ordered Mg0.75Zn0.25O (space group Pmn2_1) by r2SCAN's bands fitted to HSE06's (with spin-orbit coupling) → band gap of the bands used, in HSE06 with spin-orbit coupling 4.52 eV
SnIn4S8 (space group R3m) by HSEsol → calculated band gap 1.32 eV; vs lab value: SnIn4S8 (Fd-3m): band gap 2.0 eV (approximate)
Ir6Ba7O19 (space group C2/m) by DFT (LDA) → reflectance at 58.4 nm by TDDFT 17.5 %, reflectance at 30.4 nm by TDDFT 1.61 %, depth of absorption at 58.4 nm by TDDFT 4.7 nm, depth of absorption at 30.4 nm by TDDFT 18.1 nm
Sn6Nb6Tb (space group P6/mmm) by DFT-r2SCAN → shear modulus 82 GPa, Young's modulus 201 GPa
Ru2LuSi2 (space group I4/mmm) by DFT-r2SCAN → volume 16.1 Å³/atom; vs lab value: volume 16.11 Å³/atom (diffraction)
BiMoO4 (space group Pnna) by DFT-r2SCAN → calculated band gap 0.00 eV
Al2GeO5 (space group Cmcm) by r2SCANh, of the electrons alone, at long wavelengths → birefringence 0.063, refractive index 1.757
AlNi6Co (space group Fm-3m) by DFT-r2SCAN → volume 10.8 Å³/atom
trigonal Te (space group P3_121) by r2SCAN+rVV10, quasi-harmonic to first order → thermal pressure coefficient at 300 K by r2SCAN 1.21 MPa/K, mean Grüneisen parameter at 300 K by r2SCAN 1.02, mean linear thermal expansion at 300 K by r2SCAN 20.1 10⁻⁶/K, thermal expansion along a at 300 K by r2SCAN 30.8 10⁻⁶/K, thermal expansion along b at 300 K by r2SCAN 30.8 10⁻⁶/K, thermal expansion along c at 300 K by r2SCAN -1.3 10⁻⁶/K; vs lab value: Grüneisen parameter 1.28 (298 K), linear thermal expansion coefficient 16.7 10⁻⁶/K (273 to 373 K), linear thermal expansion coefficient 27 10⁻⁶/K (in the basal plane, 293 to 333 K), linear thermal expansion coefficient -2.28 10⁻⁶/K (along c, 293 K, selected value from a critical compilation)
SrV4O9 (space group P4/n) by r2SCAN+U → volume 13.3 Å³/atom; vs lab value: volume 13.19 Å³/atom (diffraction)
vacancy-ordered double perovskite Rb2PtCl6 (space group Fm-3m) by DFT-HSE06 → calculated least direct gap 3.43 eV, calculated band gap with spin-orbit coupling 3.29 eV, density 3.68 g/cm³, energy above competing phases -165 meV/atom; vs lab value: density 3.94 g/cm³ (290.65 K)
Sr4CaAl9 (space group R-3m) by DFT-r2SCAN → density 3.02 g/cm³, energy above competing phases 28 meV/atom, cohesive energy 3.25 eV/atom, states at Fermi level 0.43 per eV per atom
B2 NiAl (space group Pm-3m) by phonons alone in r2SCAN, at 300 K → mean free path of electrons at 300 K in r2SCAN, with any correction for spin-orbit coupling 18.9 nm, phonon-limited resistivity at 300 K 5.48 μΩ cm; vs lab value: resistivity 22 μΩ cm (cubic)
HgMg2Te3 (space group Cc) by DFT-r2SCAN → electronic permittivity by r2SCAN 6.59
ordered Ga0.2Al0.8Sb (space group Imm2) by DD-r2SCANH with spin-orbit coupling → calculated band gap 1.44 eV; vs lab value: Ga0.2Al0.8Sb (alloy, F-43m): band gap 1.49 eV (300 K, cast ingot, p-type 8.6e17 to 2.8e18 cm-3, optical)
Os3W (space group P6_3/mmc) by DFT-r2SCAN → volume 14.4 Å³/atom
La2SeF4 (space group R-3m) by HSE06+D3 → volume 16.3 Å³/atom
Ti2CaBaO6 (space group I4mm) by r2SCANh (remark: without LO-TO splitting) → highest zone-center phonon frequency 839 cm-1
La4P2Br3 (space group P-3m1) by anisotropic Eliashberg theory in r2SCAN → superconducting temperature by anisotropic Eliashberg theory in r2SCAN, with any correction for spin-orbit coupling 0.2 K
Ca2MgPd2 (space group Immm) by DFT-r2SCAN → volume 22.6 Å³/atom
Ba2CdBi2 (space group Cmc21) by r2SCAN+rVV10 → formation energy -0.95 eV/atom
Ca5P8 (space group C2/m), temperature: 300, grain: 50, mass of: Ca, mass: 15.0 by Boltzmann equation in r2SCAN, with Ca's mass set to 15 → mean lattice thermal conductivity in grains of 50 nm at 300 K by the Boltzmann equation in r2SCAN, with one element's mass changed 3.96 W/(m K)
SrMgNiP2O8 (space group P-1) by r2SCAN+U (remark: without scattering by spins) → lattice thermal conductivity along a at 300 K by the Boltzmann equation in r2SCAN+U 3.16 W/(m K), lattice thermal conductivity along b at 300 K by the Boltzmann equation in r2SCAN+U 2.47 W/(m K), lattice thermal conductivity along c at 300 K by the Boltzmann equation in r2SCAN+U 2.49 W/(m K), lattice thermal conductivity in its best direction at 300 K by the Boltzmann equation in r2SCAN+U 3.31 W/(m K), mean lattice thermal conductivity with one isotope of each element at 300 K by the Boltzmann equation in r2SCAN+U 2.76 W/(m K)
Ba2IrAu (space group P-3m1) by DFT-r2SCAN → volume 31.2 Å³/atom
La2Sb (space group I4/mmm) by r2SCAN+rVV10 → formation energy -1.09 eV/atom; vs lab value: formation enthalpy -293.8 kJ/mol (300 K, direct-reaction isoperibol calorimetry)
SrSi6N8 (space group Imm2) by DFT-r2SCAN → formation energy -1.29 eV/atom
Zn6Ba2Ge3 (space group P-62m) by DFT-PBEsol → logarithmic mean energy of the phonons that couple 10.2 meV, London penetration depth without defects 88 nm, coherence length without defects 470 nm, product of λ and the phonons' mean square energy 80 meV²
rutile SnO2 (space group P4_2/mnm), non-spin-polarized by DFT-r2SCAN → formation energy -1.86 eV/atom; vs lab value: SnO2 (rutile, P42/mnm): formation enthalpy -138.8 kcal/mol
VBa2Cl6 (space group P2_1/c) by DFT-r2SCAN (remark: the magnetic order is undecided) → largest atomic moment 2.45 μB, magnetisation 0.00 T, lead of parallel spins over the best other order 0.0 meV per magnetic atom
Mg2Ag3SbO6 (space group R-3c), (10-10) surface plane by DFT-r2SCAN → surface energy 1.39 J/m2
BaMg2Sb2 (space group P-3m1) by G₀W₀@r2SCAN → calculated band gap by G0W0 to which the spectrum is moved 1.72 eV, calculated band gap by G0W0 1.72 eV
rutile MnF2 (space group P42/mnm), wavelength: 193 by DFT-HSE06 → refractive index at 193 nm on HSE06's bands 1.63, birefringence at 193 nm on HSE06's bands 0.008